Formula & Space group & System & Functional & Remark & Result & experiment \\
\hline
In4Al2NP5 & Pm & - & HSE06 hybrid DFT & - & theoretical largest energy gap near the Fermi level 0.466 eV; theoretical energy of the lowest unoccupied state relative to the highest occupied state 0.466 eV & - \\
SrMnTeO6 & P312 & (11-20) surface, 7.6 Å film & r2SCAN meta-GGA & - & total magnetic moment per atom 0.33 μ_B/atom & - \\
HfTi2C2N & I4mm & (110) surface, 4.4 Å film & HSE06 hybrid DFT & doubtful: it includes the strain energy of another functional's geometry & surface energy per unit area 1.70 J m⁻² & - \\
Co1 Cu1 Ni2 Pt4 & No. 99 & - & PBEsol+DMFT & - & maximum long-time d-shell magnetic moment in the paramagnetic phase 1.271 μB; largest instantaneous d-shell moment m$_{inst}$ 1.771 μB & - \\
C5 Mo1 Ti2 Zr2 & No. 160 & neutral point defect Ti$_{\mathrm{Zr}}$ (site 1 of 2), 40-atom supercell, referenced to the pure elements & BEEF-vdW & doubtful: it includes the strain energy of another functional's geometry & energy of formation 0.04 eV & - \\
post-perovskite NaCoF$_{3}$ & - & (110) surface plane, t$_{film}$ = 8.5 Å & r2SCAN meta-GGA & - & largest local magnetic moment (spin contribution) 2.688 μB & - \\
Ir1 La1 Pt1 Si2 & No. 129 & (100) surface plane, t$_{film}$ = 4.2 Å & DFT (PBEsol) & - & electronic DOS in a window of about ±0.2 eV centered on the Fermi energy 0.862 states/eV per atom & - \\
Sc2SbTe & R-3m & - & OFR2 & - & electronic DOS in a window of about ±0.4 eV centered on the Fermi energy 0.556 states/eV per atom & - \\
Au3 Sb2 & - & (0001) surface slab, ~8 Å thick & PBEsol+SOC & - & electronic DOS in a window of about ±0.2 eV centered on the Fermi energy 0.457 states/eV per atom & - \\
LaIrSbO & P4/nmm & - & r2SCAN meta-GGA & - & formation enthalpy -1.92 eV atom⁻¹ & - \\
Ba1 Ge1 P1 Rh2 & No. 107 & - & r2SCAN+D3(BJ)-ATM+SOC & - & electronic DOS in a window of about ±0.2 eV centered on the Fermi energy 0.378 states/eV per atom & - \\
Ni5As2 & Ibam & - & DFT (PBEsol) & - & mean atomic volume 11.5 A^3/atom & Ni5As2 (P63cm): volume = 11.98 Å³/atom (diffraction) \\
HfZr2Ti2N5 & Immm & - & AM05 & - & electronic DOS in a window of about ±0.4 eV centered on the Fermi energy 0.398 states/eV per atom & - \\
MnFeAs & P-62m & - & PBEsol+DMFT & - & maximum long-time d-shell magnetic moment in the paramagnetic phase 3.022 μB; largest instantaneous d-shell moment m$_{inst}$ 3.284 μB & - \\
A15 Mo3Al & Pm-3n & Fe substituting for Mo, 8.33% Fe & vdW-DF3-opt1 & - & electronic DOS in a window of about ±0.4 eV centered on the Fermi energy 0.575 states/eV per atom & - \\
Al1 In1 Pd1 Pt5 & No. 71 & - & HSE06 hybrid DFT & - & bulk modulus 222 GPa & - \\
HfTiS2 & Imm2 & - & PET-OMAD-S (machine-learned potential) & - & alloy formation enthalpy from the P$\bar{6}$m2 parent compounds TiS and HfS 23.31 meV/atom & - \\
Co4 Ni1 Pd1 & No. 38 & (010) surface plane, t$_{film}$ = 5.1 Å & r2SCAN meta-GGA & - & E$_{vac}$ − E$_{F}$ 4.53 eV & - \\
Pb3SSe2 & P21/m & (010) surface, 8.5 Å film & HSE06 hybrid DFT & - & theoretical smallest valence-to-conduction band gap at the same k-point 1.909 eV & - \\
La2Y4Sn3O2 & I4/mmm & (101) surface, 9.1 Å film & r2SCAN meta-GGA & - & valence band maximum below the vacuum level 2.63 eV & - \\
La1 Se5 Y4 & No. 166 & - & HSEsol & - & theoretical band gap E$_{g}$ 0.00 eV & - \\
Fe4 Mo1 & No. 87 & - & DFT (PBEsol) & without LO-TO splitting & top zone-centre optical mode 304 cm^-1 & - \\
germanium(IV) oxide & No. 62 & (100) surface plane, t$_{film}$ = 9.7 Å & CHGNet 0.3.0 (machine-learned potential) & - & surface energy per unit area 0.85 J m⁻² & - \\
scheelite-type potassium tetraoxotechnetate(VII) & No. 88 & (001) surface plane, t$_{film}$ = 6.3 Å & HSE06 hybrid DFT & - & theoretical smallest valence-to-conduction band gap at the same k-point 4.893 eV & - \\
Au2 In1 Pd1 & No. 119 & (100) surface plane, t$_{film}$ = 4.1 Å & HSE06 hybrid DFT & doubtful: it includes the strain energy of another functional's geometry & surface energy per unit area 1.04 J m⁻² & - \\
Pt5Cu3 & R-3m & neutral Pt vacancy (site 1 of 3), 32-atom cell, Cu-rich & AM05 & doubtful: it includes the strain energy of another functional's geometry & energy of formation 1.68 eV & - \\
Ga5 Mg1 & No. 12 & (110) surface plane, t$_{film}$ = 14.7 Å & DFT (PBEsol) & - & E$_{vac}$ − E$_{F}$ 4.24 eV & - \\
BaSr2Pd2 & Cmc21 & - & DFT (PBEsol) & - & Debye characteristic temperature from elastic data 152.1 K & - \\
ordered Ba$_{0.75}$Sr$_{0.25}$O & No. 65 & - & r2SCAN meta-GGA & doubtful & conduction-band effective mass 0.52 m_0 & - \\
Mg1 Pd12 Zr3 & No. 123 & neutral point defect V$_{\mathrm{Pd}}$ (site 1 of 5), 32-atom supercell, referenced to the pure elements & PET-OMat-S (machine-learned potential) & - & energy of formation 1.67 eV & - \\
As1 La2 Te1 & No. 160 & point defect I$_{\mathrm{Te}}$, 1 in every 13 substituted & HSE06 hybrid DFT & doubtful: it includes the strain energy of another functional's geometry & energy of substitution 0.58 eV & - \\
Cs4 F12 Fe2 K1 Li1 & No. 166 & point defect Ti$_{\mathrm{Fe}}$, 1 in every 4 substituted & r2SCAN meta-GGA & - & energy of substitution -4.23 eV & - \\